When Cu3Te2 (space group P4mm) is calculated with SCAN, the average DOS within approximately ±0.2 eV of the Fermi level is 0.366 states/eV per atom.
We ran HSE on Ti3S (space group Cmcm) and found that its lowest zone-center optical phonon frequency (negative if imaginary) is 153.6 cm^-1.
We ran r2SCAN+D3(BJ) on Lu2BrClI4 (space group Pm) and found that its volume per atom is 35.8 A^3/atom.
When HfCo2Si2 (space group I4/mmm) is calculated with GGA-PBEsol, the 300 K lattice-scattering resistivity in the basal plane is 18.50 micro-ohm cm, the ρc (phonon-limited, 300 K) is 7.581 micro-ohm cm, the e-ph coupling constant is 0.217 and the conduction-electron mean free path at room temperature is 10.45 nm.
When Zn4AgAu3 (space group R-3m) (+3.38% [0001]/[11-20] shear strain) is calculated with r2SCAN+D3(BJ)-ATM+SOC, the average DOS within approximately ±0.2 eV of the Fermi level is 0.232 states/eV per atom.
We ran HISS on MgLaCu2 (space group Fm-3m) and found that its volume per atom is 21.1 A^3/atom.
When InCu (space group P63/mmc) (ε_[1-100] = -1.5%, uniaxial) is calculated with HSE (remark: doubtful: the k-mesh, or the interpolation on it, may be too coarse; without LO-TO splitting), the highest-frequency Γ mode without LO–TO splitting is 223 cm^-1.
When CoAsO4 (space group C2/m) (at 4 GPa) is calculated with B1WC, the calculated VBM–CBM gap is 3.46 eV.
When Al2Y6C (space group Fm-3m) (with the lattice vectors of Y6Al2O) is calculated with r²SCAN, the average DOS within approximately ±0.2 eV of the Fermi level is 0.631 states/eV per atom.
When strontium aluminum niobate (space group I4/m) is calculated with r²SCAN, the birefringence (ne − no) is 0.000.
When CrRb2F5 (space group P4/mmm) (biaxially strained by +4.5% in the (001) plane, cell otherwise fixed) is calculated with GGA-PBEsol, the net spin moment is 0.00 Bohr magnetons per atom.
We ran RPA@r2SCAN on LiTlC (space group F-43m) and found that its E_f is 0.73 eV per atom.
When HfZrSn2O8 (space group C2) is calculated with r²SCAN, the static dielectric constant κ is 21.3.
When VTiGe (space group P4/nmm) is calculated with HSE, the average DOS within approximately ±0.2 eV of the Fermi level is 0.403 states/eV per atom.
When BiMgBaF (space group P4/nmm) (+2% (001) biaxial strain) is calculated with GGA-PBEsol (remark: doubtful), the static dielectric constant κ is 18.7.
We ran r²SCAN on Zn8Hg (space group I4/mmm) and found that its lowest zone-center optical phonon frequency (negative if imaginary) is 45.68 cm^-1.
When 4H-Ge (space group P63/mmc) (started as P63/mmc) is calculated with r2SCAN-L, the volume per atom is 23.4 A^3/atom. Measurements on Ge (Fd-3m) find a volume of 22.64 Å³/atom (298 K, diffraction).
We ran PET-MAD-S 1.6 (machine-learned potential) on SnPbAuI7 (space group P1) and found that its volume per atom is 40.3 A^3/atom.
When γ-indium(II) selenide is calculated with DFT-LDA, the calculated VBM–CBM gap is 0.20 eV. Experimentally, it has a band gap of 1.32 eV (rhombohedral, indirect).
We ran WC on AgCs3Te (space group P63/m) (ε_[0001] = -1.5%, uniaxial) (remark: doubtful) and found that its average DOS within approximately ±0.2 eV of the Fermi level is 0.347 states/eV per atom.
When LiAuNb (space group Cmme) is calculated with HSE, the average DOS within approximately ±0.2 eV of the Fermi level is 0.338 states/eV per atom.
When chalcopyrite silver aluminium diselenide is calculated with r2SCAN+D3(BJ)-ATM (remark: without LO-TO splitting), the highest-frequency Γ mode without LO–TO splitting is 365 cm^-1.
When AlGaS2Se (space group Cm) (-0.5% (100) biaxial strain) is calculated with SG4, the static dielectric constant κ is 9.6.
We ran r²SCAN on In2RbK3Sb2 (space group Pm) and found that its compression modulus is 15 GPa.